## Cu2InAlSeS3 (P1)
DD-RSH-CAM with spin-orbit coupling results
calculated bandgap: 2.5 eV

## Si
HSE06+D3 results
calculated bandgap: 1.1 eV
measured: band gap = 1.17 eV (diamond cubic, 0 K, photoluminescence)

## Ga5GeAs3Te (P1)
HSE06 results
calculated bandgap: 1.3 eV

## Hf4N3 (R3m)
r2SCAN results
calculated bandgap: 0.0 eV

## Ca3AlN3 (P21/c)
HSE06 results
calculated bandgap: 3.6 eV

## Ag2Ga2TeS3 (C2)
G0W0 with spin-orbit coupling results
calculated bandgap: 2.0 eV

## LiScO2 (R-3m)
GW (G0W0 from r2SCAN) results
calculated bandgap: 6.6 eV

## Gd2Ni2O5 (P4/mmm)
r2SCAN+U results
calculated bandgap: 1.1 eV

## Li3NbS4 (P-43m)
HSE06 results
calculated bandgap: 3.8 eV

## fluorite CaF2
HSE06 results
calculated bandgap: 9.4 eV
measured: band gap = 12.1 eV

## orthorhombic InS
HSEsol results
calculated bandgap: 2.0 eV
measured: band gap = 1.9 eV (single crystal, 300 K, optical measurements)

## GeV3O9 (P4/ncc)
r2SCAN+U results
calculated bandgap: 1.4 eV

## HfMoZn4 (F-43m)
r2SCAN results
calculated bandgap: 0.0 eV

## Ca6PbO8 (Fm-3m)
HSE06 results
calculated bandgap: 3.4 eV

## BaSn2P2 (R-3m), start: HSE06
GW (G0W0 from HSE06) results
calculated bandgap: 0.3 eV

## gamma-MgH2
DD-r2SCANH results
calculated bandgap: 6.0 eV